Calculated properties

formula; space group; system; functional; remark; result; observed
Ti2TaNbW4; P2/m, #10; +1.5% axial strain in the [100] direction; rev-vdW-DF2; -; density of states within about 0.2 eV of the Fermi energy 1.134 states/eV per atom; -
CsKSn2Cl6; P4/mmm; -; PET-OMat-S (machine-learned potential); -; heat of formation -1.57 eV atom⁻¹; -
Gd3Hg4Ge; I4/mcm, #140; -; PBE+U; -; magnetic moment 2.80 μB per atom; -
silver(I) nitrate; R3c, #161; -; PBEsol; -; cell volume per atom 12.7 Å³ per atom; AgNO3 (Pbca): volume 12.97 Å³/atom (diffraction)
PbHgSeTe; Pmm2, #25; -; PBE; -; cell volume per atom 39.0 Å³ per atom; -
FeCoNi; P3m1, #156; (0001) in-plane biaxial strain of +1.5%, no out-of-plane cell relaxation; PBE; -; "density of states within about 0.2 eV of the Fermi energy 1.276 states/eV per atom; mean Fermi speed 2.339 10⁵ m/s; degree of spin polarisation around EF -74.94 %; largest local magnetic moment (spin contribution) 2.554 Bohr magnetons; energy relative to the unstrained structure 6.900 meV/atom; average in-plane stress (tensile positive) 6.323 GPa"; -
erbium disilicide; P6/mmm, #191; biaxial ε∥ = -2%, (0001) plane; PBEsol; doubtful; "density of states within about 0.2 eV of the Fermi energy 2.161 states/eV per atom; mean Fermi speed 0.991 10⁵ m/s; degree of spin polarisation around EF -84.49 %; energy relative to the unstrained structure -22.17 meV/atom"; -
KMgSb; P4/nmm, #129; biaxial ε∥ = -4.5%, (001) plane; rSCAN; -; cell volume per atom 30.2 Å³ per atom; unstrained KMgSb (P4/nmm): volume 31.65 Å³/atom (diffraction)